At the BEEF-vdW level, Pb2Cd2S3Se (P4/mmm) (remark: doubtful: it includes the strain energy of another functional's geometry) shows a formation energy of -0.50 eV/atom. According to SOGGA11, Nb2MoNi (Fm-3m) (cell parameters taken from Nb2MoRu) has an elastic constant C44 of 52.03 GPa, a largest spin moment on one atom of 0.000 μB, a Poisson's ratio (Hill average) of 0.376, a longitudinal speed of sound in a polycrystal of 5.117 km/s, a transverse speed of sound in a polycrystal of 2.284 km/s and an elastic Debye temperature of 304.2 K. According to GGA-PBEsol, PbMgSn3Se2Te3 (Amm2) ((001) biaxial strain, ε = -1%) has a volume of 28.1 Å³/atom. At the PET-OMAD-S (machine-learned potential) level, Cu2CdSnS3Se (Cc) shows a bulk modulus of 62 GPa. According to SevenNet-0 (machine-learned potential), CoCu (C2) has a volume of 11.4 Å³/atom. At the r²SCAN level, Mo4W5 (C2/m) (-2% biaxial strain in the (001) plane) shows a volume of 15.5 Å³/atom. At the MACE-MPA-0 (machine-learned potential) level, Eu2Zn7Al (P-4m2) (ε = +2% along [110], all other strain components zero) shows an energy relative to the unstrained cell of 1.884 meV/atom and a uniaxial stress, positive in tension of 1.476 GPa. At the r²SCAN level, MgLa3Ru (Pm-3m) (+1% (001) biaxial strain, out-of-plane dimension fixed) shows a density of states within about 0.2 eV of the Fermi level of 0.912 states/eV per atom, an energy relative to the unstrained cell of 1.964 meV/atom and a mean in-plane stress, positive in tension of 0.991 GPa. According to rev-vdW-DF2, ZrTa3C4 (C2/m) has a calculated band gap of 0.00 eV. According to HSE, Tl3WO3F3 (R3) has a volume of 19.5 Å³/atom. At the HSE level, Si2H2Cl4 (P2_1/c) (cell parameters taken from Ge2H2Cl4) shows a calculated band gap of 5.73 eV. At the r²SCAN level, monoclinic FeNbO4 (P2/c) (-2% biaxial strain in the (001) plane) shows a net magnetic moment of 0.83 μB/atom. According to BEEF-vdW, Mo3PtS4Te4 (R3m) (remark: doubtful: it includes the strain energy of another functional's geometry) has a formation energy of -0.46 eV/atom. According to PET-OMAD-S+D3(BJ) (machine-learned potential), GeF4 (tetrafluorogermane) (C2/c) ((010) biaxial strain, ε = +2%) has a volume of 15.4 Å³/atom. In the lab, unstrained GeF4 (I-43m) shows a volume of 16.50 Å³/atom (diffraction). According to r²SCAN, half-Heusler YNiSb (+1.6% (001) biaxial strain, out-of-plane dimension fixed) has a hole mass (harmonic mean over directions) of 0.217 m_e, an energy relative to the unstrained cell of 7.798 meV/atom and a mean in-plane stress, positive in tension of 3.656 GPa. According to r²SCAN, Mg2ScHg (I4/mmm) has a volume of 21.4 Å³/atom. According to HLE17, IrSn2 (Fm-3m) has a calculated band gap of 0.00 eV. In the lab, IrSn2 (Fm-3m) shows a band gap of 0 eV (a metal, no gap). According to GGA-PBEsol, Ta3Ni4 (I4/mmm) (-1% axial strain in the [100] direction) has a density of states within about 0.2 eV of the Fermi level of 0.515 states/eV per atom, an energy relative to the unstrained cell of 0.682 meV/atom and a uniaxial stress, positive in tension of -1.508 GPa. At the LDA level, Nb3WFe2 (P4/mmm) (no spin) (remark: doubtful: it includes the strain energy of another functional's geometry) shows an energy relative to the ferromagnetic start of -90.74 meV per Fe atom. At the r2SCAN+D3(BJ) level, GeCl3F3Si (C2/m) shows a calculated band gap of 5.44 eV. According to GGA-PBEsol, HoLa2O4Cl (P4/mmm) has a volume of 17.7 Å³/atom. According to GGA-PBEsol, Sc3Cu4 (I4/mmm) ((001) biaxial strain, ε = +0.8%) has a density of states within about 0.2 eV of the Fermi level of 0.725 states/eV per atom, a spin polarisation near the Fermi level of 37.67 %, a largest spin moment on one atom of 0.204 μB, an energy relative to the unstrained cell of 0.807 meV/atom and a mean in-plane stress, positive in tension of 0.932 GPa. At the r²SCAN level, Nb2Co3Cu (R-3m) shows a lattice constant a of 4.794 Å, a lattice constant c of 11.46 Å, a density of 9.311 g/cm³, a mean distance to the nearest neighbour of 2.488 Å, a shortest distance from Nb to its first shell of neighbours of 2.749 Å and a longest distance from Nb to its first shell of neighbours of 2.920 Å. According to r2SCAN+SOC, PrTiGe (P4/nmm) (+0.8% biaxial strain in the (100) plane) has a calculated band gap of 0.00 eV.